Computed values

Au3CoSn3 [No. 148] / r²SCAN / formation energy from the elements: 0.1 eV/atom
ordered NaBr0.5I0.5 [No. 166] / PBEsol+D3 / formation energy from the elements: -1.8 eV/atom
Ba3ZnAs2O [P4/mmm] / HSE / formation energy from the elements: -1.4 eV/atom
SrAgSn [No. 189] / HSE / formation energy from the elements: -0.4 eV/atom
V2MoCrN4 [No. 187] / RPA@r2SCAN / formation energy from the elements: -0.8 eV/atom
Ca2Nb2O7 [P21] / GGA-PBEsol / formation energy from the elements: -3.0 eV/atom [experiment: formation enthalpy -3346 kJ/mol, or -3.153 eV/atom (298.15 K)]
Nb2WTe6 [No. 12] / r2SCAN+D3(BJ) / formation energy from the elements: -0.4 eV/atom
Mg3HfRh8 [No. 156] / vdW-DF (remark: doubtful: it includes the strain energy of another functional's geometry) / formation energy from the elements: -0.4 eV/atom
platinum difluoride [No. 205] / LAK (remark: doubtful: it includes the strain energy of another functional's geometry) / formation energy from the elements: -1.0 eV/atom
BeLi2SiTe4 [I-42m] / MACE-MPA-0 (machine-learned potential) / formation energy from the elements: -0.5 eV/atom
Li2TaO3 [Immm] / MACE-MPA-0 (machine-learned potential) / formation energy from the elements: -2.5 eV/atom
Na2LiSbSe4 [No. 82] / r²SCAN / formation energy from the elements: -0.9 eV/atom
BaPAs [No. 11] / DFT-LDA (remark: doubtful: it includes the strain energy of another functional's geometry) / formation energy from the elements: -0.8 eV/atom
Ca2MnSe3 [No. 63], spins ferromagnetic / r²SCAN / formation energy from the elements: -1.8 eV/atom
AgCu2Sn5 [No. 8] / rev-vdW-DF2 (remark: doubtful: it includes the strain energy of another functional's geometry) / formation energy from the elements: 0.1 eV/atom
Ru3Al2Co7 [No. 156] / PET-OMat-S (machine-learned potential) / formation energy from the elements: 0.0 eV/atom
arsenic(III) telluride [No. 167] / MACE-MPA-0 (machine-learned potential) / formation energy from the elements: 0.1 eV/atom [experiment: As2Te3 (C2/m): formation enthalpy -38 kJ/mol]
Ca3Sn2O7 [No. 139] / r2SCAN+rVV10 (remark: doubtful: it includes the strain energy of another functional's geometry) / formation energy from the elements: -2.6 eV/atom
Mn3STe2 [No. 44] / PET-OMat-S (machine-learned potential) (remark: not the ground state) / formation energy from the elements: -0.2 eV/atom
FePt2Ni [Pmmm] / HSE (remark: doubtful) / formation energy from the elements: -0.5 eV/atom
Ni5PdIn2 [No. 139] / HSE (remark: doubtful) / formation energy from the elements: -0.2 eV/atom
Co3AgCu4 [Cm] / SOGGA (remark: doubtful: it includes the strain energy of another functional's geometry) / formation energy from the elements: 0.2 eV/atom
Sc5TiRu8In2 [No. 10] / r²SCAN / formation energy from the elements: -0.5 eV/atom
MgPb4S5 [No. 166] / GGA-PBEsol / formation energy from the elements: -0.7 eV/atom